First-principles data

Formula & Space group & Case & experiment & Theory & Remark & Atomic volume [A^3/atom] \\
\hline
H$_{5}$NCl$_{2}$ & Imm2, orthorhombic & pressure: 4 GPa & - & PBEsol+D3(BJ) & - & 11.2 \\
BeMgCd$_{2}$Te$_{4}$ & P$\bar{4}$2m, tetragonal & -1.6% equibiaxial strain in (001) & - & DFT-PBEsol & - & 30.2 \\
KNa$_{2}$MgH$_{5}$ & Immm, orthorhombic & - & - & DFT-PBEsol & - & 13.8 \\
CaMg$_{5}$P$_{4}$ & P$\bar{3}$m1, trigonal & - & - & SG4 & - & 20.0 \\
ScCo2Sn & Fm-3m & at 10 GPa & ScCo2Sn (Fm-3m) at ambient pressure: volume = 14.81 Å³/atom (diffraction) & DFT-HSE06 & doubtful & 14.9 \\
Ga$_{4}$BAs$_{3}$Sb$_{2}$ & Cm, monoclinic & - & - & DFT-PBEsol & - & 22.7 \\
GaAlAs2 & P3m1 & +1% biaxial strain in the (0001) plane & - & PBEsol+D3(BJ) & - & 22.7 \\
cadmium metastannate (CdSnO$_{3}$) & R3c, rhombohedral & - & - & r²SCAN+D3(BJ) & - & 12.3 \\